Simulation summary

an independent-particle absorption spectrum (r2SCAN+rVV10, shifted to HSE06's gap) predicts that BeBF5 (Cc) (gap: HSE06, wavelength: 150, thickness: 500) has a calculated height of the onset of absorption above the band gap of 0.53 eV, a refractive index at 150 nm of 1.39 and a birefringence at 150 nm of 0.004.
r²SCAN gives LiPdAl2 (Fm-3m) a volume of 14.0 Å³/atom. In the lab, it shows a volume of 13.81 Å³/atom (diffraction).